DFT results

With MACE-MPA-0+D3(BJ) (machine-learned potential), we obtain for In2Ga2SSe3 (P3m1) (remark: without LO-TO splitting) a highest Γ-point phonon frequency of 292 cm⁻¹. With MACE-MPA-0 (machine-learned potential), we obtain for Sc2BiTiO6 (R32) (remark: without LO-TO splitting) a highest Γ-point phonon frequency of 630 cm⁻¹. Calculations on TiSi5N8 (F-43m) with GFN1-xTB (tight binding) (remark: without LO-TO splitting) yield a highest Γ-point phonon frequency of 769 cm⁻¹. Calculations on α-AlLiO2 (R-3m) (+1% uniaxial strain along [0001]) with rigid-ion Morse (force field) (remark: without LO-TO splitting) yield a highest Γ-point phonon frequency of 842 cm⁻¹. With r²SCAN, we obtain for hexagonal-diamond Ge (P63/mmc) (at 1.5 GPa) (remark: without LO-TO splitting) a highest Γ-point phonon frequency of 305 cm⁻¹. In experiments on Ge (4-layer polytype, P63/mmc) at ambient pressure, the highest zone-centre phonon is 299 cm⁻¹ (powder, Raman). Calculations on 2H delafossite InCuO2 (+3.6% biaxial strain in the (0001) plane) with r2SCAN+D3(BJ) (remark: without LO-TO splitting) yield a highest Γ-point phonon frequency of 724 cm⁻¹. Experiment gives unstrained InCuO2 (3-layer polytype, R-3m) a highest zone-centre phonon of 678 cm⁻¹ (powder, Raman). Calculations on BiSrRb (Imm2) with PET-MAD-S 1.6 (machine-learned potential) (remark: without LO-TO splitting) yield a highest Γ-point phonon frequency of 111 cm⁻¹. With PET-OMAD-S (machine-learned potential), we obtain for a freestanding sheet of HfSeTe (+4.8% biaxial strain in its plane) (remark: without LO-TO splitting) a highest Γ-point phonon frequency of 188 cm⁻¹.